First-principles data

formula, symmetry, case, theory, remark, formation energy [eV/atom], experiment
SnTiPb2O6, "Pmm2, orthorhombic", -, r²SCAN, doubtful: it includes the strain energy of another functional's geometry, -2.13, -
Sn3Ge2Si, "P3m1, trigonal", -, revPBE, -, 0.11, -
GaAlN2, Cm, -, r2SCAN+D3(BJ), -, -1.23, -
B2NSb, "P-6m2, hexagonal", -, PET-OMat-S (machine-learned potential), doubtful: it includes the strain energy of another functional's geometry, 1.63, -
Ti3SrBa2O9, "Pmm2, orthorhombic", -, r²SCAN, -, -3.42, -
Li6CSe, "P-6m2, hexagonal", -, r²SCAN, doubtful, -0.34, -
ordered Sb2S0.5Se2.5, -, two-dimensional structure, PBE, doubtful: it includes the strain energy of another functional's geometry, -0.23, -
NiPt, R-3m, -, r²SCAN, doubtful: it includes the strain energy of another functional's geometry, -0.02, "NiPt (P4/mmm): formation enthalpy = -19 kJ/mol (298 K, calorimetry)"